KOsF6 (R-3): theory against experiment

Lattice constant a: calculated: HSE 7.66 Å; GGA-PBEsol 7.5 Å; r²SCAN 7.391 Å | lab: 7.487 Å (rhombohedral, X-ray powder diffraction); 7.487 Å (diffraction)
Volume: calculated: AM05 16.46 Å³/atom; vdW-DF-C09 14.31 Å³/atom; HSE 16.16 Å³/atom; vdW-DF-cx 15.49 Å³/atom; r²SCAN 14.63 Å³/atom; SevenNet-0 (machine-learned potential) 15.94 Å³/atom; PET-OMat-S (machine-learned potential) 16.27 Å³/atom; r2SCAN+rVV10 13.94 Å³/atom; r2SCANh 14.62 Å³/atom; GGA-PBEsol 15.02 Å³/atom; LDA 13.18 Å³/atom; SevenNet-l3i5 (machine-learned potential) 15.89 Å³/atom; PBE0 16.12 Å³/atom; GGA-PBE 16.82 Å³/atom | lab: 15.14 Å³/atom (diffraction)
Lattice constant c: calculated: GGA-PBEsol 7.397 Å; r²SCAN 7.324 Å; HSE 7.631 Å | lab: 7.487 Å (rhombohedral, X-ray powder diffraction); 7.487 Å (diffraction)